First-principles data

revPBE+D3 run on RbTbSe2 (space group R-3m) finished: cell parameter a = 4.179 Å, lattice constant c = 23.785 Å [experiment: a = 4.22, c = 23.631 Å (153 K, diffraction)]
HSEsol run on demicheleite-(Cl) (BiSCl) finished: average volume per atom = 26 Å³ per atom [experiment: volume = 25.33 Å³/atom (diffraction)]
PBE+D3 run on BaCu2GeS4 (space group P3121, trigonal) finished: E_f = -0.8 eV/atom
revPBE run on Pd2ZrGa (space group Fm-3m, cubic) finished: average volume per atom = 17 Å³ per atom
r²SCAN+rVV10 run on cubic Sc2O3 (space group Ia-3, cubic) finished: crystal cohesive energy = 7.31 eV/atom [experiment: cohesive energy = 7.07 eV per atom (heats of formation)]
RPBE run on hexagonal close-packed Tb (remark: 4f moments left out) finished: spin magnetic moment μS on the terbium atom = 0.00 Bohr magnetons [experiment: ordered moment = 9.5 μB (hcp, for Tb, neutron diffraction)]
r2SCAN meta-GGA run on CsCl-type TiFe finished: E_f = -0.2 eV/atom [experiment: formation enthalpy = -45 kJ/mol, or -0.233 eV per atom (at 298 K, by solution calorimetry)]
HSE06 hybrid DFT run on CsTbCdSe3 (space group Cmcm, orthorhombic) (remark: 4f levels left out) finished: calculated lowest direct bandgap = 3.06 eV [experiment: band gap = 2.67 eV (single crystal, (010) face)]
B3LYP run on crednerite CuMnO2 finished: E_f = -1.6 eV/atom
PBE0 run on Tl2Hg3Te4 (space group C2/c) finished: E_f = -0.3 eV/atom
r²SCAN+rVV10 run on BeTe (space group F-43m) finished: static relative permittivity = 8
HISS run on Ta3N5 (space group Cmcm, orthorhombic), r2SCAN-optimized structure finished: calculated lowest direct bandgap = 3.07 eV
DFT-LDA run on B2S3-I finished: cell parameter a = 3.834 Å, cell length b = 10.573 Å, lattice constant c = 18.303 Å, unit-cell angle β = 98.70 deg
DFT-LDA run on Bi2WO6 (space group Pca21) finished: average volume per atom = 13 Å³ per atom [experiment: volume = 13.53 Å³/atom (296 K, diffraction)]
SCAN run on BaB6 (space group Pm-3m) finished: polycrystalline shear modulus G = 141 GPa, polycrystalline elastic modulus E = 325 GPa, orientation-averaged Poisson's ratio = 0.148, elastic constant C11 = 406 GPa, elastic constant C12 = 27.6 GPa, elastic constant C13 = 27.6 GPa [experiment: Young's modulus = 385 GPa (CaB6 type)]
r²SCAN0 run on pseudobrookite MgTi2O5 finished: E_f = -3.4 eV/atom [experiment: formation enthalpy = -2509 kJ/mol (298 K, NIST-JANAF thermochemical tables)]